Simulation summary

r2SCAN meta-GGA predicts that the (010) surface of LiTiO(PO4) (space group Pnma) (ending in half a plane of Li over O, from the bulk band edges) has a valence band maximum below the vacuum level of 6.95 eV.
Measurements on WS2 (R3m) find an electron affinity of 3.62 eV (film, 1 layer, inverse photoemission with UPS). r2SCAN+rVV10 gives the (0001) surface of 2H-WS2 (terminated by S over W, from the bulk band edges) a conduction band minimum below the vacuum level of 4.16 eV.
DD-RSH-CAM gives a Si-for-Ta substitution in Ta3N5 (space group Cmcm, No. 63) (site 8f at 0 0.13 0.56) a (+3/+2) thermodynamic transition level above the valence band edge of 1.24 eV, a (+3/+2) thermodynamic transition level below the conduction band edge of 1.11 eV, a (+2/-1) thermodynamic transition level above the valence band edge of 1.28 eV and a (+2/-1) thermodynamic transition level below the conduction band edge of 1.07 eV.
HSE06 hybrid DFT gives the (110) surface of ThNiSn (space group F-43m) (ending in ThNiSn over ThNiSn, from the bulk band edges) a conduction band minimum below the vacuum level of 3.33 eV.